At the TASK level, GaN6Sc5 in #47 shows a direction-averaged hole mass mh (harmonic mean) of 0.398 m0.
According to DSH, AlCuMg2Se4 in #121 has a calculated lowest direct bandgap of 3.616 eV.
According to DFT-HSE06, ordered Ca0.5Sr0.5Se0.5Te0.5 in #160 has an electron effective mass m* of 0.36 m0.
At the PET-OMAD-S (machine-learned potential) level, Nb2Ta3W in #65 shows a polycrystalline shear modulus in the Voigt-Reuss-Hill approximation of 33.00 GPa, a VRH-averaged elastic modulus E of 93.20 GPa, a highest zone-center phonon frequency of the computed cell of 207.8 1/cm, a mixing enthalpy with respect to Cmmm Nb5W and Cmmm Ta5W of -2.538 meV per atom, a νH of 0.412 and an isotropic aggregate VP of 3.886 km/s.
At the DFT-r2SCAN level, As2B4PSb in #160 (biaxially strained by -0.5% in the (11-20) plane) (remark: without LO-TO splitting) shows a highest optical phonon frequency at Γ of 791 1/cm.
According to DFT-HSE06, FeSbV in #194 (remark: doubtful) has a degree of spin polarisation around EF of -24.94 % and a maximum spin magnetic moment on a single atom of 2.489 μB.
At the PET-OMat-S (machine-learned potential) level, CoInIrSc in #216 shows a bulk modulus of 153 GPa.
At the DFT-PBEsol level, RbKNaSb in F-43m shows a second-order elastic constant C44 of 8.53 GPa, a νH of 0.293, an isotropic aggregate VP of 2.864 km/s, a shear sound speed (polycrystalline) of 1.548 km/s and a Debye characteristic temperature from elastic data of 159.3 K.
According to DFT-PBEsol, MgAg2TiSe4 in I-4 has a mean clamped-ion dielectric constant of 8.848 and a polarization-averaged long-wavelength refractive index of 2.975.
At the SevenNet-0 (machine-learned potential) level, CGe5Si2 in #156 (-1.5% uniaxial strain parallel to [11-20]) shows a strain-induced change in total energy of 0.713 meV per atom and a uniaxial stress (tension positive) of -0.781 GPa.
According to rVV10, SbScSe3 in #11 (-2% uniaxial strain parallel to [100]) has a volume per atom of 26.9 Å^3/atom.
At the SevenNet-l3i5 (machine-learned potential) level, Co2Ge2LaSi4Y in #38 shows a heat of formation of -0.65 eV/atom.
At the DFT-PBEsol level, CPZr2 in #166 shows a bulk modulus of 183 GPa.
At the DFT-PBEsol level, AgBaBiSe3 in #11 shows a heat of formation of -0.89 eV/atom.
At the DFT (LDA) level, BaRhIrGa2 in I-4m2 shows a volume per atom of 19.2 Å^3/atom.
According to DFT-PBEsol, CuMo5 in #65 (at the lattice parameters of TiMo5) has an electronic DOS in a window of about ±0.2 eV centered on the Fermi energy of 1.234 states/eV per atom.
According to SevenNet-0 (machine-learned potential), ScCdAg2 in P4mm (remark: doubtful: it relaxed to a cell whose proportions differ from the given one's by over 8%) has a heat of formation of -0.21 eV/atom.
Experimentally, unstrained ZnGeN2 (Pna21) has a volume of 11.40 Å³/atom (diffraction). At the DFT-PBEsol level, chalcopyrite zinc germanium dinitride (biaxially strained by -0.5% in the (001) plane) shows a volume per atom of 11.2 Å^3/atom.
At the DFT-r2SCAN level, CuYZn in #63 (at the lattice parameters of YPdZn) shows an EPC constant λ of 0.613 and a conduction-electron mean free path at room temperature of 4.493 nm.
According to PET-OMAD-S (machine-learned potential), ordered Mg0.5Cd0.5PtIn in #115 (under biaxial strain of +2% in the (001) plane, other dimensions fixed) has a lowest optical phonon frequency at Γ (imaginary shown as negative) of 65.74 1/cm.
At the DFT-PBEsol level, Fe2MnNi in #166 (remark: doubtful) shows an electronic DOS in a window of about ±0.2 eV centered on the Fermi energy of 1.291 states/eV per atom, a ⟨vF⟩ of 2.922 10⁵ m/s, a degree of spin polarisation around EF of -8.53 %, a polycrystalline shear modulus in the Voigt-Reuss-Hill approximation of 136.1 GPa, a VRH-averaged elastic modulus E of 338.6 GPa and a second-order elastic constant C11 of 450.8 GPa.
At the PET-OMat-S (machine-learned potential) level, AsKLiNa in #160 (remark: without LO-TO splitting) shows a highest optical phonon frequency at Γ of 305 1/cm.
In the lab, unstrained Ga2S3 (Cc) shows a volume of 21.34 Å³/atom (294 K, diffraction). According to DFT-r2SCAN, alpha′-digallium trisulfide in #9 (-0.5% uniaxial strain parallel to [010]) has a volume per atom of 21.9 Å^3/atom.
According to DFT-r2SCAN, Ru2Si in #189 (at the lattice parameters of Pd2Si) has an electronic DOS in a window of about ±0.2 eV centered on the Fermi energy of 0.759 states/eV per atom, a degree of spin polarisation around EF of -31.00 % and a maximum spin magnetic moment on a single atom of 0.800 μB.